[EAM (force field)] Pt2Cu5Ni (space group I4/mmm), biaxially strained by +2% in the (100) plane, cell otherwise fixed: lowest optical phonon at the zone centre (negative if imaginary) = 52.88 cm⁻¹
[GGA-PBEsol] AlB2-type TaB2 (space group P6/mmm): volume = 9 Å³/atom; vs observed: volume = 8.93 Å³/atom (diffraction)
[PET-MAD-S 1.6 (machine-learned potential)] CaLaIrCu (space group Amm2): shear modulus (Hill average) = 23.08 GPa, Young's modulus (Hill average) = 61.40 GPa, Poisson's ratio (Hill average) = 0.330, longitudinal speed of sound in a polycrystal = 3.434 km/s, transverse speed of sound in a polycrystal = 1.729 km/s, elastic Debye temperature = 201.9 K
[WC] Ti2NiAu (space group P4mm): density of states within about 0.2 eV of the Fermi level = 0.766 states/eV per atom, mean Fermi velocity = 2.855 10⁵ m/s
[rVV10] SrPbCd2O2S2 (space group P3m1): lowest optical phonon at the zone centre (negative if imaginary) = 35.18 cm⁻¹
[HSE06 hybrid DFT] MgMnCr4Se8 (space group F-43m): hole mass (harmonic mean over directions) = 0.508 m_e, largest spin moment on one atom = 4.512 μB
[PBEsol on HSE06 bands + spin-orbit coupling] SnSi2Ge3 (space group I-4m2): electron mobility at 300 K (mean over directions) = 542.4 cm²/(V s), electron mobility at 300 K (in the basal plane) = 805.5 cm²/(V s), electron mobility at 300 K (along c) = 16.25 cm²/(V s), electron mobility at 300 K (along the stress) = 16.25 cm²/(V s), electron mobility at 300 K (across the stress, on average) = 805.5 cm²/(V s), hole mobility at 300 K (mean over directions) = 4086 cm²/(V s)
[HSE06 hybrid DFT] MgLuCu3Ag (space group R3m): formation energy = -0.2 eV/atom
[HSE06 hybrid DFT] CdMgTe2 (space group P4/mmm): lowest optical phonon at the zone centre (negative if imaginary) = 30.28 cm⁻¹
[HSE06 hybrid DFT] Ca4Te3O (space group Pm-3m): calculated band gap = 2.4 eV
[PBEsol+DMFT] CuV2O6 (space group P-1), -0.5% strain applied along the [001] axis: largest lasting moment of a d shell in the paramagnet = 0.803 μB, largest instantaneous moment of a d shell = 0.933 μB
[HSE06 hybrid DFT] MgS (space group R3m): volume = 23 Å³/atom; vs observed: MgS (Fm-3m): volume = 17.61 Å³/atom (diffraction)
[DFT-LDA] ZrMoZn6 (space group P4/mmm): calculated band gap = 0.0 eV
[BLYP] CaGa6 (space group P4/mmm): density of states within about 0.2 eV of the Fermi level = 0.316 states/eV per atom
[DFT-LDA] CuSiO3 (space group Pmma) (remark: not the ground state): net magnetic moment = 0.2 μB/atom
[HSE06 hybrid DFT] SrSbAs (space group P3m1), constrained to the BaSbAs lattice: density of states within about 0.2 eV of the Fermi level = 0.251 states/eV per atom
[MACE-MPA-0 (machine-learned potential)] Ti2Se3 (space group R-3c): lowest optical phonon at the zone centre (negative if imaginary) = 60.54 cm⁻¹
[GGA-PBEsol] AgIO3 (space group R3m) (remark: doubtful: the cell is unstable against strain in DFT): elastic constant C11 = 12.35 GPa, elastic constant C12 = 46.07 GPa, elastic constant C13 = 8.18 GPa, elastic constant C33 = 37.23 GPa, elastic constant C44 = -9.03 GPa
[r2SCAN meta-GGA] WPt2 (space group I4/mmm): density = 20.44 g/cm³, mean distance to the nearest neighbour = 2.739 Å, lattice constant a = 3.360 Å, lattice constant c = 8.261 Å, mean distance from the W site to its 10 nearest neighbours = 2.746 Å
[HSE03] BaNi (space group P63/mmc) (remark: doubtful): mean Fermi velocity = 4.184 10⁵ m/s
[r2SCAN meta-GGA] Si3C2 (space group Cm), under biaxial strain of +0.8% in the (001) plane: lattice constant a = 18.11 Å, lattice constant b = 2.963 Å, lattice constant c = 4.642 Å, density = 2.988 g/cm³, mean distance to the nearest neighbour = 1.860 Å, shortest distance from Si to its first shell of neighbours = 1.843 Å
[SOGGA] HfTiW6 (space group Cmmm): density of states within about 0.2 eV of the Fermi level = 0.894 states/eV per atom
[GGA-PBEsol] orthorhombic NiGe (space group Pnma), +1.6% biaxial strain in the (010) plane: lowest optical phonon at the zone centre (negative if imaginary) = 107.5 cm⁻¹
[PBEsol+DMFT] ScTiP2 (space group I41/amd), constrained to the ScHfP2 lattice: calculated band gap = 0.0 eV
[r2SCAN meta-GGA] Cs2SnTeO6 (space group R3): lowest optical phonon at the zone centre (negative if imaginary) = 79.92 cm⁻¹, mean electronic relative permittivity = 3.032, long-wavelength refractive index (mean over directions) = 1.741, birefringence (extraordinary less ordinary index) = -0.106
[HSE03] NbV3O10 (space group P1) (remark: doubtful): hole mass (harmonic mean over directions) = 5.655 m_e
[SevenNet-l3i5 (machine-learned potential)] fluorite-type PtAl2 (space group Fm-3m), +1.2% strain applied along the [111] axis: lowest optical phonon at the zone centre (negative if imaginary) = 192.1 cm⁻¹
[GGA-PBEsol] CaCdCu4O6 (space group Pmm2): lowest optical phonon at the zone centre (negative if imaginary) = 73.01 cm⁻¹
[GGA-PBEsol] BiInS3 (space group R-3): elastic constant C33 = 92.78 GPa, elastic constant C44 = 23.53 GPa, highest zone-centre vibration of the computed cell = 308.6 cm⁻¹, Poisson's ratio (Hill average) = 0.372, longitudinal speed of sound in a polycrystal = 4.155 km/s, transverse speed of sound in a polycrystal = 1.875 km/s
[MACE-MPA-0 (machine-learned potential)] WTi5 (space group R32): formation energy = 0.1 eV/atom
[r2SCAN meta-GGA] In2PAs (space group R3m), +3% biaxial strain in the (0001) plane, other dimensions held: lowest optical phonon at the zone centre (negative if imaginary) = 40.48 cm⁻¹
[mBEEF] TaCoNiCu (space group Pmmm): formation energy = 0.0 eV/atom